DFT results

[LDA] Al5GaAs4Sb2 [P1], +2% biaxial strain in the (100) plane, other dimensions held: electron effective mass m* = 0.05 m_e
[PBE] LiNiAsO4 [No. 82]: ρ_calc = 3.674 g/cm³, mean distance to the closest neighbouring atom = 1.807 Å, unit-cell edge length a = 5.022 Å, lattice constant c = 7.332 Å, mean bond length between the Ni site and its 4 nearest neighbours = 1.976 Å
[r²SCAN+D3(BJ)] In4TeSe2S [No. 156]: electron effective mass m* = 0.12 m_e
[PBE] Li2CdSiTe4 [No. 82]: electron effective mass m* = 0.61 m_e
[PBE] Pd2GeSi [No. 123], at 8 GPa: unit-cell edge length a = 3.014 Å, lattice constant c = 6.396 Å, ρ_calc = 8.963 g/cm³, mean distance to the closest neighbouring atom = 2.612 Å, mean bond length between the Pd site and its 12 nearest neighbours = 2.768 Å
[PBE] MgCu2HfO4 [P-6m2] (remark: doubtful): average DOS within approximately ±0.2 eV of the Fermi level = 0.497 states/eV per atom
[EAM (force field)] CoNi2Cu [No. 160] (remark: without LO-TO splitting): highest-frequency Γ mode without LO–TO splitting = 313 cm-1
[PBE] ZrTiGe2 [No. 51]: E_f = -0.5 eV/atom
[GFN1-xTB (tight binding)] 2H-SiC, -0.5% uniaxial strain along [11-20]: mean atomic volume = 11 Å³ per atom; vs measured: unstrained SiC (P63mc): volume = 10.34 Å³/atom (diffraction)
[PET-OMAD-S (machine-learned potential)] Na2CaSnO4 [C2/m], -0.8% biaxial strain in the (010) plane: mean atomic volume = 13 Å³ per atom
[PBEsol] CSi2 [No. 164]: ρ_calc = 2.960 g/cm³, mean distance to the closest neighbouring atom = 1.909 Å, unit-cell edge length a = 3.197 Å, lattice constant c = 8.641 Å, mean bond length between the C site and its 4 nearest neighbours = 1.929 Å
[PBEsol] SnSi7Ge8 [No. 6], +2% biaxial strain in the (100) plane: mean atomic volume = 23 Å³ per atom
[GFN1-xTB (tight binding)] WSSe [No. 187], -1.6% biaxial strain in the (0001) plane (remark: without LO-TO splitting): highest-frequency Γ mode without LO–TO splitting = 454 cm-1; vs measured: WSSe (Janus 2H-type monolayer, P3m1): highest zone-centre phonon = 420 cm⁻¹ (monolayer, 298 K, Raman)
[MACE-MPA-0 (machine-learned potential)] Mo4FeSe8 [No. 216]: wavenumber of the lowest-lying optical phonon at the Brillouin zone centre (negative if imaginary) = 52.71 cm-1
[PET-OMat-S (machine-learned potential)] Cr3PO7 [No. 160]: bulk modulus B0 = 143 GPa
[WC] TiNbN2 [No. 74]: average DOS within approximately ±0.4 eV of the Fermi level = 0.441 states/eV per atom